Computed values

| formula | symmetry | system | method | remark | volume per atom [Å³ per atom] | experimental value |
|---|---|---|---|---|---|---|
| orthorhombic Al1 N3 Sc2 | Immm, #71 | under uniaxial strain of -1% in the [001] direction | PET-MAD-S 1.6+D3(BJ) (machine-learned potential) | - | 10.2 | - |
| tetragonal As3 Cu4 Mg4 P1 | I4mm, #107 | - | rMS-RPBEl | - | 16.3 | - |
| KGaTe2 | I4/mcm | - | BEEF-vdW | - | 34.4 | - |
| tetragonal Al2 N1 P1 | P-4m2, #115 | - | PBEsol | - | 14.7 | - |
| monoclinic Hg1 Se2 Te1 Zn2 | Cm, #8 | - | MACE-MPA-0 (machine-learned potential) | - | 27.9 | - |
| orthorhombic Ge2 N2 O1 | Cmc2$_1$, #36 | biaxially strained by +1.6% in the (001) plane | PBEsol | - | 14.3 | unstrained Ge2 N2 O1 (Cmc21): volume 13.68 Å³/atom (diffraction) |
| monoclinic Br2 I2 O1 Rb1 Ta1 | C2, #5 | - | rVV10 | - | 31.0 | - |
| tetragonal Ga3 In2 Sb5 | I-4m2, #119 | - | r²SCAN | - | 31.3 | - |
| 4H-SnS$_2$ | P6$_3$mc, #186 | P = 4.5 GPa | rev-vdW-DF2 | - | 20.8 | - |
| monoclinic Hg1 S1 Se2 Te1 Zn3 | Pm, #6 | - | r²SCAN | - | 24.9 | - |
| tetragonal As1 Mn1 O1 Sc1 | P4/nmm, #129 | - | HISS | doubtful | 16.3 | - |
| SrIr2Si2 | I4/mmm | - | HSE06 | - | 17.6 | - |
| Cu2CdSiSe2Te2 | Fmm2 | - | BLYP | - | 28.4 | - |
| tetragonal As1 Nb1 | I4$_1$md, #109 | biaxially strained by +2% in the (110) plane | r2SCAN+rVV10 | - | 18.2 | unstrained As1 Nb1 (I41md): volume 17.39 Å³/atom (diffraction) |
| monoclinic Al1 As3 Ga1 In2 P1 | Cm, #8 | biaxially strained by +1% in the (001) plane | r2SCAN+SOC | - | 25.1 | - |
| β-MoB | - | biaxially strained by -1.6% in the (001) plane | HSE06 | - | 9.9 | unstrained MoB (I41/amd): volume 10.23 Å³/atom (diffraction) |
| rhombohedral Al2 As5 B1 Ga2 | R3m, #160 | biaxially strained by +1.5% in the (10-10) plane | PBEsol | - | 21.4 | - |
| tetragonal Al2 O1 Si1 | I-42d, #122 | - | PET-OMAD-S (machine-learned potential) | - | 15.5 | - |
| tetragonal Ag5 Al1 | P4/mmm, #123 | under uniaxial strain of +0.75% in the [100] direction | r²SCAN | - | 16.9 | - |
| CoGe | Pnma | - | optB88-vdW | - | 13.5 | - |
| tetragonal Al2 Nb1 Pt1 | P4/mmm, #123 | under uniaxial strain of +1.5% in the [001] direction | HSE06 | - | 15.5 | - |
| tetragonal P1 Si1 W2 | P4mm, #99 | - | r²SCAN | - | 13.9 | - |
| Rb4LiI5 | R-3m | - | PBEsol | - | 43.3 | - |
| trigonal Mo1 N1 Sc1 Sn1 | P-3m1, #164 | - | r2SCAN+SOC | - | 15.8 | - |
| tetragonal Nb1 Ru5 Si4 | P4/mmm, #123 | - | PBEsol | - | 12.9 | - |
| monoclinic Ge1 S1 Sc4 Se2 | P2/m, #10 | - | PBEsol | - | 19.2 | - |
| cubic Co2 In1 Mg1 | Fm-3m, #225 | - | SevenNet-l3i5 (machine-learned potential) | - | 14.6 | - |
| monoclinic Ag3 Ca1 In1 Sr1 | Cm, #8 | - | PET-OMat-S (machine-learned potential) | - | 26.1 | - |
| cubic Ba2 Hf1 O6 Zr1 | Fm-3m, #225 | P = 10 GPa | PBEsol | - | 13.8 | - |
| CaMn2Sn2 | I4/mmm | - | SCAN+rVV10 | - | 23.0 | - |
| orthorhombic Ge1 Ni2 | Pmmn, #59 | - | r²SCAN | - | 11.7 | - |
| monoclinic Ag1 Co1 Te4 | P2/m, #10 | P = 1 GPa | PET-OMAD-S (machine-learned potential) | - | 23.7 | - |